Task: estimate the GGA-PBE result for cubic In₄P₃N (space group P4̄3m, no. 215) (+1.6% biaxial strain in the (001) plane, other dimensions held).
Answer: average nearest-neighbour interatomic distance 2.407 Å, distance from indium to the closest atom in its first coordination shell 2.300 Å and largest In–ligand distance in the first coordination shell 2.586 Å

Q: What does PBE+D3(BJ) give for W2Mo2S7Se (space group Pm)?
A: The volume per atom is 17.6 Å³ per atom.

Task: estimate the GGA-PBE result for trigonal Al₂PSb (space group P3m1, no. 156) (at 3 GPa).
Answer: volume per atom 24.2 Å³ per atom

Task: estimate the WC result for TiO2 (space group P42/nmc).
Answer: volume per atom 9.7 Å³ per atom
Measurements on TiO2 (P42/mnm) find a volume of 10.39 Å³/atom (300 K, diffraction).

Task: estimate the revTPSS result for cubic caesium lead bromide.
Answer: bulk modulus 20 GPa
Experimentally, CsPbBr3 (orthorhombic perovskite, Pnma) has a bulk modulus of 17.5 GPa (300 K, high-pressure synchrotron powder XRD).

Task: estimate the optB86b-vdW result for β-indium(II) selenide (+1.5% biaxial strain in the (0001) plane, other dimensions held) (remark: doubtful: the gap is so narrow that the bands may be crossed or inverted).
Answer: calculated energy gap 0.07 eV
As measured, unstrained InSe (P63/mmc) has a band gap of 1.27 eV (300 K, optical absorption).

Q: What does GGA-PBEsol give for NiAg3 (space group Pm-3m) (on the lattice of PtAg3)?
A: The Poisson's ratio (Voigt–Reuss–Hill average) is 0.369, the longitudinal wave velocity of the polycrystalline aggregate is 3.586 km/s, the polycrystalline shear wave velocity is 1.634 km/s and the elastic Debye temperature θD is 217.2 K.

Q: What does GGA-PBE give for rhombohedral Li₄FeCo₃O₈ (space group R3̄m, no. 166)?
A: The net magnetic moment μ is 0.06 μ_B/atom.

Task: estimate the PET-OMat-S (machine-learned potential) result for Fe2Pb (space group P63/mmc).
Answer: formation energy per atom 0.57 eV per atom

Task: estimate the r²SCAN result for Al2TaCo3 (space group Cm).
Answer: density of states N(E) averaged over approximately EF ± 0.4 eV 0.774 states/eV per atom, spin polarization near the Fermi level -32.65 % and max. atomic spin moment ms 1.490 μ_B

Q: What does DFT-LDA give for orthorhombic RuCu₃Al₈ (space group C222, no. 21) (-1% biaxial strain in the (010) plane)?
A: The calculated energy gap is 0.00 eV.

Q: What does GGA-PBEsol give for tetragonal CuInO₂ (copper indium oxide) (space group P4mm, no. 99) (at 3 GPa)?
A: The volume per atom is 11.5 Å³ per atom.
Experiment gives CuInO2 (R-3m) at ambient pressure a volume of 13.60 Å³/atom (diffraction).

Task: estimate the PBE+D3 result for In4P2AsSb (space group R3m) (+1.6% biaxial strain in the (0001) plane, other dimensions held).
Answer: calculated energy gap 0.00 eV

Q: What does r²SCAN give for orthorhombic SrCaC₂O₆ (space group Pmc2₁, no. 26) (+2.25% biaxial strain in the (001) plane, other dimensions held)?
A: The average nearest-neighbour interatomic distance is 1.532 Å, the distance from strontium to the closest atom in its first coordination shell is 2.590 Å and the largest Sr–ligand distance in the first coordination shell is 2.855 Å.

Q: What does DFT-LDA give for WMoS3Se (space group P3m1) (-1.2% biaxial strain in the (0001) plane)?
A: The CBM effective mass is 0.52 m_0.

Task: estimate the GGA-PBEsol result for a sheet of HfSnSe4.
Answer: WF 5.80 eV

Task: estimate the GGA-PBEsol result for cubic BaHg₃ (space group Pm3̄m, no. 221).
Answer: density of states N(E) averaged over approximately EF ± 0.2 eV 0.899 states/eV per atom

Q: What does PET-MAD-S 1.6 (machine-learned potential) give for trigonal CuBiS₂ (space group P3m1, no. 156) (at 4 GPa)?
A: The volume per atom is 21.9 Å³ per atom.
Experiment gives CuBiS2 (Pnma) at ambient pressure a volume of 21.81 Å³/atom (diffraction).

Q: What does r²SCAN give for cubic Cs₂GeCl₆ (caesium hexachlorogermanate) (space group Fm3̄m, no. 225)?
A: The theoretical density is 3.329 g/cm3, the average nearest-neighbour interatomic distance is 2.614 Å, the a-axis lattice constant is 10.32 Å and the mean distance between the germanium site and the 6 closest atoms is 2.316 Å.
As measured, it has a density of 3.45 g/cm³ ((NH4)2PtCl6 type, single crystal) and a = 10.2 Å (cubic).

Task: estimate the GGA-PBE result for orthorhombic In₂Ga₂AlN₅ (space group C222₁, no. 20) (-0.5% uniaxial strain along [010]).
Answer: volume per atom 13.1 Å³ per atom

Task: estimate the GGA-PBEsol result for cubic SnSiO₄ (space group F4̄3m, no. 216).
Answer: Hill shear modulus 22.68 GPa, Hill Young's modulus EH 63.65 GPa, C11 124.3 GPa, C12 101.9 GPa and C44 36.24 GPa

Task: estimate the DFT-LDA result for trigonal Ca₃P₂ (tricalcium diphosphide) (space group P3̄m1, no. 164) (-2% uniaxial strain along [11-20]).
Answer: CBM effective mass 0.71 m_0

Task: estimate the GGA-PBE result for monoclinic TaNbO₅ (space group Pm, no. 6) (-2.25% uniaxial strain along [100], other dimensions held).
Answer: average nearest-neighbour interatomic distance 1.924 Å, distance from oxygen to the closest atom in its first coordination shell 1.870 Å and largest O–ligand distance in the first coordination shell 2.197 Å

Task: estimate the LDA (VWN) result for orthorhombic In₂O₃ (diindium trioxide) (space group Pnma, no. 62) (remark: doubtful: it includes the strain energy of another functional's geometry).
Answer: energy relative to the Ia3̄ phase 216.1 meV per atom

Task: estimate the MACE-MPA-0 (machine-learned potential) result for cubic Nb₃AlN₄ (space group Pm3̄m, no. 221).
Answer: formation energy per atom -0.79 eV per atom

Q: What does PBE+D3(BJ) give for VHf2S2Se4 (space group C2/m) (remark: doubtful)?
A: The theoretical density is 6.809 g/cm3, the average nearest-neighbour interatomic distance is 2.500 Å, the a-axis lattice constant is 18.36 Å, the b is 3.513 Å, the lattice constant c is 5.958 Å and the conventional unit cell angle β is 90.28 deg.

Task: estimate the PET-OMAD-S (machine-learned potential) result for a sheet of Sn2GeMgO4 (-0.8% uniaxial strain along a shortest lattice vector).
Answer: strain energy per atom 0.229 meV per atom and uniaxial membrane stress (negative in compression) -0.253 N/m

Task: estimate the GGA-PBE result for trigonal Na₃BrI₂ (space group P3̄m1, no. 164) (remark: without LO-TO splitting).
Answer: top zone-centre optical mode 175 cm^-1

Task: estimate the WC result for delafossite CuGaO2 (space group R-3m).
Answer: formation energy per atom -1.38 eV per atom

Task: estimate the GGA-PBEsol result for Li2NbBiO6 (space group R-3) (+1.6% biaxial strain in the (0001) plane).
Answer: strain energy per atom 3.120 meV per atom and mean in-plane stress σ∥ (positive = tensile) 3.016 GPa

Task: estimate the GGA-PBEsol result for monoclinic CoAgCu₄ (space group Pm, no. 6).
Answer: net magnetic moment μ 0.22 μ_B/atom

Task: estimate the SevenNet-l3i5 (machine-learned potential) result for trigonal Ce₂YLuO₆ (space group P3m1, no. 156).
Answer: C44 63.09 GPa